DFT results

| crystal | space group | case | observed | functional | result |
|---|---|---|---|---|---|
| Pd5AuSb | P4/mmm | - | - | r2SCAN meta-GGA | mean density of states in a window of roughly ±0.4 eV centred on EF 0.505 states/eV per atom |
| Ru2Al3 | I4/mmm | copper at the ruthenium position, 1 out of 10 | - | rVV10 | mean density of states in a window of roughly ±0.4 eV centred on EF 0.289 states/eV per atom |
| Ni4SnSiO8 | F-43m | - | - | rSCAN | highest spin moment of any atom 1.652 Bohr magnetons |
| hexagonal lanthanum(III) bromide | - | - | volume 30.98 Å³/atom (diffraction) | HSE06 hybrid DFT | volume per atom 31.8 A^3/atom |